Calculated properties

Within DFT-PBEsol, CaAgTeF (P4/nmm) is found to have a Voigt–Reuss–Hill shear modulus of 26.36 GPa, a VRH Young's modulus of 68.99 GPa, a C11 of 102.0 GPa, a C12 of 41.50 GPa and a C13 of 45.29 GPa.
Within AM05, ScPt (R-3m) is found to have a mean atomic volume of 17.3 A^3/atom. Measurements on ScPt (Pm-3m) find a volume of 17.45 Å³/atom (diffraction).
Within DFT-PBEsol, NaTl-type LiGa (remark: doubtful) is found to have a room-temperature resistivity of 36.2 μΩ cm.
Within DFT-PBE, 3C-SiC (at p = 10 GPa) is found to have a mean atomic volume of 10.2 A^3/atom. Measurements on SiC (F-43m) at ambient pressure find a volume of 10.35 Å³/atom (diffraction).
Within vdW-DF-C09, rock-salt ScP (Fm3̄m, no. 225) is found to have a mean atomic volume of 18.2 A^3/atom. Measurements on it find a volume of 18.74 Å³/atom (diffraction).
Within PET-OMat-S (machine-learned potential), TiZrVC2 (R3m) is found to have a Voigt–Reuss–Hill shear modulus of 66.99 GPa, a VRH Young's modulus of 177.1 GPa, a C11 of 344.9 GPa, a C12 of 88.93 GPa, a C13 of 84.89 GPa and a C33 of 287.3 GPa.
Within DFT-PBEsol, CaCN₂ (R3̄m, no. 166) is found to have a mean atomic volume of 14.3 A^3/atom. In the lab, it shows a volume of 14.54 Å³/atom (diffraction).
Within vdW-DF-cx, CuGaS₂ (R3̄m, no. 166) is found to have an effective mass of electrons of 0.32 m₀. Experiment gives CuGaS2 (I-42d) an electron mass of 0.13 m_e (phase-shift-difference).